Calculated properties

Within HSE06@PBE, InAgAsCl in P3m1, no. 156 (under biaxial strain of +2% in the (0001) plane) is found to have a calculated energy gap of 0.94 eV.
Within DFT-PBE, ordered Sn₀.₂₅Ge₀.₅Si₀.₂₅O₂ in C2, no. 5 (biaxially strained by +3% in the (100) plane, cell otherwise fixed) is found to have a calculated energy gap of 2.96 eV.
An ultrathin sheet of HfSSe was studied in HSE06@PBE, where its calculated energy gap equals 1.53 eV.
Within DFT-PBEsol, Cu2InGaSe4 in I-4 (+3% uniaxial strain along [001]) is found to have a calculated energy gap of 0.00 eV.
yttrium hafnium oxide (Y₂Hf₂O₇) in C2/m, no. 12 was studied in HSE06@PBE, where its calculated energy gap equals 5.96 eV.
Within DFT-PBEsol, GeC₅ in P3m1, no. 156 is found to have a calculated energy gap of 0.81 eV.
Measurements on Si0.5Ge0.5 (alloy, amorphous) find an optical gap of 1.43 eV (film, hydrogenated a-Si,Ge:H, about 50 at.% Ge, magnetron sputtered, Tauc plot). ordered Si₀.₅Ge₀.₅ in P6̄m2, no. 187 (P = 2 GPa) was studied in GFN1-xTB (tight binding) (remark: doubtful: the gap is so narrow that the bands may be crossed or inverted), where its calculated energy gap equals 0.08 eV.
Experimentally, unstrained Sc2O3 (cubic, Ia-3) has a band gap of 6.0 eV. scandium oxide (Sc₂O₃) in R3̄c, no. 167 (ε_[11̄00] = -3%, uniaxial) was studied in HSE03, where its calculated energy gap equals 5.74 eV.
Within MS2, indium gallium aluminum phosphide (InGa₄AlP₆) in P3m1, no. 156 (cell parameters taken from InGa₄AlAs₆) is found to have a calculated energy gap of 1.07 eV.
the Au-Cu-Sn compound AuCu₉Sn₂ in P3m1, no. 156 was studied in DFT-PBEsol, where its calculated energy gap equals 0.00 eV.
Sr3NCl3 in Pm-3m was studied in HSE03, where its calculated energy gap equals 1.78 eV.
As measured, HfSiO4 (amorphous) has a band gap of 6.0 eV. HfSiO₄ in F4̄3m, no. 216 was studied in GW (G0W0 from LDA), where its calculated energy gap equals 7.31 eV.
Experimentally, W0.5Mo0.5Se2 (monolayer, P63/mmc) has an optical gap of 1.57 eV (monolayer, 300 K, photoluminescence). Within GFN1-xTB (tight binding), ordered W₀.₅Mo₀.₅Se₂ in P6̄m2, no. 187 is found to have a calculated energy gap of 1.10 eV.
As measured, WSSe (P3m1) has an optical gap of 1.9 eV (film, 1 layer, 0 K, photoluminescence). 2H-WSSe in P63mc (+1.5% shear strain between [1-100] and [11-20]) was studied in HSE06@PBE, where its calculated energy gap equals 1.22 eV.
YAl2N3 in Immm was studied in DFT-HSE06, where its calculated energy gap equals 2.50 eV.
Within DFT-HSE06, Al₅BN₆ in P3m1, no. 156 is found to have a calculated energy gap of 5.54 eV.
MgNaBO₃ in C2/c, no. 15 (ε_[100] = +1%, uniaxial) was studied in GLLB-SC, where its calculated energy gap equals 7.22 eV.
Measurements on unstrained LuH2 (Fm-3m) find a band gap of 0 eV (a metal, no gap). fluorite-type LuH₂ in Fm3̄m, no. 225 (under biaxial strain of +0.75% in the (110) plane) was studied in r2SCAN+D3(BJ), where its calculated energy gap equals 0.00 eV.
Within DFT-PBE, ordered Si₂.₅Ge₁.₅C in I4̄m2, no. 119 (under biaxial strain of +1% in the (001) plane) is found to have a calculated energy gap of 0.00 eV.
Within r2SCAN+rVV10, an ultrathin sheet of MoNbS₃Se (uniaxial strain of -1.5% parallel to the shortest primitive vector) is found to have a calculated energy gap of 0.00 eV.
Li₃OBr in Pm3̄m, no. 221 (cell parameters taken from Li₃OCl) was studied in HSE06@PBE, where its calculated energy gap equals 6.10 eV.
Within DFT-PBE, YSc2InN4 in R3m is found to have a calculated energy gap of 0.79 eV.
scandium gallium nitride (Sc₂GaN₃) in P3̄m1, no. 164 was studied in SCAN, where its calculated energy gap equals 1.25 eV.
Within DFT-PBEsol, the Mn-Sn compound Mn₃Sn in P6₃/mmc, no. 194 (ISPIN = 1) is found to have a calculated energy gap of 0.00 eV.